At the PET-OMAD-S (machine-learned potential) level, hexagonal diamond Si (P63/mmc) (-2% biaxial strain in the (11-20) plane) shows a volume of 19.5 Å³/atom. In experiments on unstrained Si (Fd-3m), the volume is 20.02 Å³/atom (300 K, diffraction).
According to r2SCAN+D3(BJ)-ATM, post-perovskite CaSnO₃ (+2% uniaxial strain along [100]) has a volume of 12.2 Å³/atom. Experimentally, unstrained CaSnO3 (Pm-3m) has a volume of 10.97 Å³/atom (diffraction).
At the HSE06 level, Ba2ZrGeO6 (Fm-3m) (on the lattice of Ba2ZrSnO6) shows a calculated smallest direct gap of 4.623 eV.
According to rigid-ion Morse (force field), Mg3ZnO4 (P-6m2) (+2% uniaxial strain along [11-20]) has a volume of 11.2 Å³/atom.
At the PBEsol level, omega-Fe (remark: doubtful) shows a density of states within about 0.2 eV of the Fermi level of 1.085 states/eV per atom, a mean Fermi velocity of 2.893 10⁵ m/s, a spin polarisation near the Fermi level of 29.48 % and a largest spin moment on one atom of 1.299 μB. In the lab, Fe (γ (fcc), Fm-3m) shows an ordered moment of 0.7 μB (for Fe, approximate, metastable γ-Fe at low temperature).
At the r2SCAN level, yttrium cobalt platinum boride (Y₂CoPtB) (P4/mmm) shows a lattice constant a of 5.022 Å, a lattice constant c of 3.651 Å, a density of 7.983 g/cm³, a mean distance to the nearest neighbour of 2.355 Å, a shortest distance from Pt to its first shell of neighbours of 3.104 Å and a longest distance from Pt to its first shell of neighbours of 3.104 Å.
According to PBEsol, the Rh-Fe compound Rh₄Fe (I4/m) (remark: not the ground state) has a magnetic moment of 0.61 μB/atom.
At the LDA (VWN) level, Hf₂Mo₂C₃N (Pmmm) shows a calculated band gap of 0.00 eV.
According to optB88-vdW, cesium potassium lutetium chloride (Cs₂KLuCl₆) (Fm3̄m) has a volume of 33.5 Å³/atom.
At the DD-PBE0 level, BaSrZnMoO6 (F-43m) shows a calculated smallest direct gap of 4.068 eV.
According to PET-MAD-S 1.6 (machine-learned potential), Ag₂ZnGeSeTe₃ (Cm) has a shear modulus (Hill average) of 16.26 GPa, a Young's modulus (Hill average) of 43.71 GPa, a Poisson's ratio (Hill average) of 0.344, a longitudinal speed of sound in a polycrystal of 3.430 km/s, a transverse speed of sound in a polycrystal of 1.672 km/s and an elastic Debye temperature of 181.8 K.
According to HSE06, Zr2MoAu (Fm-3m) (on the lattice of Ti2MoAu) (remark: without LO-TO splitting) has a highest zone-center phonon of 244 cm-1.
At the r2SCAN level, La3As2O (Immm) shows a formation energy of -2.10 eV/atom.
At the r2SCAN+rVV10 level, CuSnGe₂O₆ (R3) shows a lowest optical phonon at the zone centre (negative if imaginary) of 81.15 cm⁻¹.
At the r2SCAN level, the Ti-Ag-Al compound TiAg₂Al₃ (Pm) shows a formation energy of -0.15 eV/atom.
According to rVV10, Ge6SSeTe4 (P3m1) (-2% biaxial strain in the (0001) plane) has a calculated band gap of 0.26 eV.
According to MACE-MPA-0 (machine-learned potential), calcium palladium silver phosphide (Ca₂PdAgP₂) (P6̄m2) has a shear modulus (Hill average) of 30.92 GPa, a Young's modulus (Hill average) of 80.72 GPa, an elastic constant C11 of 141.8 GPa, an elastic constant C12 of 75.78 GPa, an elastic constant C13 of 43.65 GPa and an elastic constant C33 of 70.70 GPa.
At the HISS level, Mg₅S₄Te (I4̄m2) shows an electron effective mass of 0.31 m_e.
According to PET-MAD-S 1.6 (machine-learned potential), Mo₂SiP (Pmn2₁) has a formation energy of -0.44 eV/atom.
According to SevenNet-0 (machine-learned potential), B₄Al₃NP₆ (R3m) has a lowest optical phonon at the zone centre (negative if imaginary) of 46.98 cm⁻¹.
According to PET-MAD-S 1.6 (machine-learned potential), NaAlS2 (R3m) has an elastic constant C44 of 21.55 GPa, a Poisson's ratio (Hill average) of 0.259, a longitudinal speed of sound in a polycrystal of 6.502 km/s, a transverse speed of sound in a polycrystal of 3.709 km/s and an elastic Debye temperature of 466.8 K.
According to PBEsol, the Ir-Ag-In compound IrAg₂In₃ (P2/m) has a density of states within about 0.2 eV of the Fermi level of 0.409 states/eV per atom, a shear modulus (Hill average) of 24.23 GPa, a Young's modulus (Hill average) of 67.57 GPa, a Poisson's ratio (Hill average) of 0.394, a longitudinal speed of sound in a polycrystal of 3.517 km/s and a transverse speed of sound in a polycrystal of 1.470 km/s.
According to r2SCAN, cesium rubidium nickel oxide (Cs₃RbNi₂O₄) (Amm2) has an electron effective mass of 4.78 m_e.
At the PBEsol level, Rb₂SiH₆ (Fm3̄m) shows a Poisson's ratio (Hill average) of 0.262, a longitudinal speed of sound in a polycrystal of 3.546 km/s, a transverse speed of sound in a polycrystal of 2.015 km/s and an elastic Debye temperature of 275.5 K.
According to PBEsol+DMFT, tungsten molybdenum nitride (W₃MoN₄) (P6̄m2) has a calculated band gap of 0.00 eV.
According to HSE06, In₂B₃As₃Sb₂ (Imm2) (at 16 GPa) has a calculated band gap of 0.00 eV.
At the PBEsol level, YHgO₆I (P312) (on the lattice of AcHgO6I) shows a calculated band gap of 0.93 eV.
At the PBEsol level, CuPt-ordered GaAlAs₂ (R3m) (-1.5% biaxial strain in the (0001) plane) shows an energy relative to the unstrained cell of 5.546 meV/atom and a mean in-plane stress, positive in tension of -2.520 GPa.
According to HSE06, zinc-blende BeSe (F4̄3m) (+0.5% biaxial strain in the (001) plane) has a calculated smallest direct gap of 5.319 eV. In experiments on unstrained BeSe (zincblende, F-43m), the smallest direct gap is 5.5 eV (direct gap at zone centre).
At the PBEsol level, Mg3HgS4 (Cmmm) shows a volume of 18.3 Å³/atom.
At the PBEsol level, Hf2ZrNbN4 (Pmmm) shows a lowest optical phonon at the zone centre (negative if imaginary) of 115.1 cm⁻¹.
At the HSE06 level, silver fluoride (AgF₂) (P2₁/c) shows a calculated band gap of 0.00 eV. Experiment gives AgF2 (alpha-AgF2, Pbca) a band gap of 2.2 eV (ceramic, spectroscopic ellipsometry).